Simulation summary

We ran r2SCAN+rVV10 on trigonal Bi2Sn2Te2S3 (P-3m1) and found that its bulk modulus B is 37 GPa. We ran DFT-r2SCAN on cubic Ta3Pt (Pm-3n) and found that its bulk modulus B is 240 GPa. We ran DFT-r2SCAN on cubic ScNiCuIn (F-43m) and found that its bulk modulus B is 120 GPa. When monoclinic CaFe3N3 (P21/m) is calculated with DFT-r2SCAN, the bulk modulus B is 103 GPa. We ran DFT-r2SCAN on monoclinic Y2MgPtO6 (P21/c) and found that its bulk modulus B is 180 GPa. When orthorhombic Pt3SnBi2 (Cmcm) is calculated with DFT-r2SCAN, the bulk modulus B is 123 GPa. We ran r2SCAN+rVV10 on rhombohedral Sc2BiTe (R-3m) and found that its bulk modulus B is 67 GPa. We ran DFT-r2SCAN on orthorhombic La2PtO4 (Cmce) and found that its bulk modulus B is 142 GPa. When tetragonal YCoRhSi2 (I-4m2) is calculated with DFT-r2SCAN, the bulk modulus B is 160 GPa. We ran DFT-r2SCAN on orthorhombic MgPdAl (Imma) and found that its bulk modulus B is 109 GPa. We ran DFT-r2SCAN on rhombohedral Sc3RhO6 (R-3) and found that its bulk modulus B is 194 GPa. We ran DFT-r2SCAN on Be2Sn2AsP3 (C2) and found that its bulk modulus B is 76 GPa. When orthorhombic AuAsS (Pca21) is calculated with r2SCAN+rVV10, the bulk modulus B is 47 GPa. We ran DFT-r2SCAN on Sr4Pd2In3 (C2/m) and found that its bulk modulus B is 33 GPa. We ran r2SCAN+U on elpasolite Cs2KCrF6 and found that its bulk modulus B is 41 GPa. When monoclinic Ba3SrPt2 (C2/m) is calculated with r2SCAN+rVV10, the bulk modulus B is 17 GPa. We ran DFT-r2SCAN on rhodium sesquioxide(II) and found that its bulk modulus B is 263 GPa. When tetragonal indium bismuthide (P4/nmm) is calculated with r2SCAN+rVV10, the bulk modulus B is 36 GPa. When rhombohedral Mg3ZrRh4 (R-3m) is calculated with DFT-r2SCAN, the bulk modulus B is 142 GPa. When tetragonal Ti2Cu4GaAl (P4/mmm) is calculated with DFT-r2SCAN, the bulk modulus B is 150 GPa. When monoclinic Sc4Bi2SbSe (P2/m) is calculated with r2SCAN+rVV10, the bulk modulus B is 72 GPa. When monoclinic MgPdSn3 (C2/m) is calculated with DFT-r2SCAN, the bulk modulus B is 65 GPa. We ran r2SCAN+U on orthorhombic diuranium oxide phosphate (Cmce) and found that its bulk modulus B is 133 GPa. We ran DFT-r2SCAN on CaP7 (P21/c) and found that its bulk modulus B is 46 GPa. When tetragonal Ca2MnNi4Ge3 (P-4m2) is calculated with DFT-r2SCAN, the bulk modulus B is 104 GPa. We ran DFT-r2SCAN on CaLaRu2Si4 (Pm) and found that its bulk modulus B is 120 GPa. When spinel CoCr2O4 (Fd-3m) is calculated with r2SCAN+U, the bulk modulus B is 198 GPa. As measured, it has a bulk modulus of 209 GPa (powder, synchrotron XRD in diamond anvil cell). We ran DFT-r2SCAN on hexagonal Mg4Ir2InSn (P-6m2) and found that its bulk modulus B is 99 GPa. When cubic Ni3CoSe4 (P-43m) is calculated with DFT-r2SCAN, the bulk modulus B is 52 GPa. We ran DFT-r2SCAN on orthorhombic TiCoRhPt (Pmmm) and found that its bulk modulus B is 221 GPa. When tetragonal ScV2Ga4 (I4/mmm) is calculated with DFT-r2SCAN, the bulk modulus B is 110 GPa. When layered Li2MnO3 (C2/m) is calculated with r2SCAN+U, the bulk modulus B is 127 GPa.